Computed values

Calculations on Y6ScAlN8 (C2/m) with B3LYP+D3(BJ) yield a calculated band gap of 1.64 eV. Calculations on MgO with r2SCAN meta-GGA yield a calculated band gap of 5.73 eV. In the lab, it shows a band gap of 7.8 eV (direct). Calculations on Sc2O3 (R-3c) with HSE06 hybrid DFT yield a calculated band gap of 6.00 eV. When Sc2O3 (bixbyite, Ia-3) is measured, the band gap is 6.3 eV. With DFT (PBEsol), we obtain for HfSi3C4 (P3m1) (at 3 GPa) a calculated band gap of 0.87 eV. Calculations on Sc2InAlN4 (R-3m) with HSE03 yield a calculated band gap of 2.37 eV. With r²SCAN+D3(BJ), we obtain for Zn2PCl (P3m1) (+3% biaxial strain in the (0001) plane) a calculated band gap of 0.00 eV. Calculations on orthorhombic Ba2In2O5 (-1% uniaxial strain along [100]) with WC yield a calculated band gap of 1.08 eV. In the lab, Ba2In2O5 (Ima2) shows an optical gap of 2.94 eV (at an unstated temperature, by diffuse reflectance spectroscopy, on a polycrystal). With HSE06@PBE, we obtain for ordered Ga0.5Al0.5N (P3m1) a calculated band gap of 4.20 eV. Calculations on 4Hb-TaSe2 (-1.2% biaxial strain in the (0001) plane) with PBE+D3(BJ) yield a calculated band gap of 0.00 eV. When unstrained TaSe2 (phase not stated) is measured, the band gap is 0 eV (a metal, no gap). With DFT (PBE), we obtain for Ge2ZrTiO6 (Pmm2) a calculated band gap of 1.55 eV. With vdW-DF-C09, we obtain for zinc-blende CdSe (F-43m) (+3% uniaxial strain along [001], other dimensions held) a calculated band gap of 0.48 eV. When unstrained CdSe (zincblende, F-43m) is measured, the band gap is 1.7 eV (300 K). With PBE+D3(BJ), we obtain for 1T-HfSe2 (P-3m1) a calculated band gap of 0.27 eV. Experimentally, it has a band gap of 1.1 eV. Calculations on Ga2AlAsSb2 (Imm2) with MS2 yield a calculated band gap of 0.54 eV. Calculations on AgVO3 (Fd-3m) with r2SCAN meta-GGA yield a calculated band gap of 0.94 eV. With HSE06@PBE, we obtain for ferroelectric LiNbO3 (R3c) a calculated band gap of 5.46 eV. In the lab, LiNbO3 (R3c) shows an optical gap of 3.7 eV (298 K). Calculations on YLuO3 (P3m1) (+1.5% biaxial strain in the (0001) plane) with HSE06@PBE yield a calculated band gap of 5.73 eV.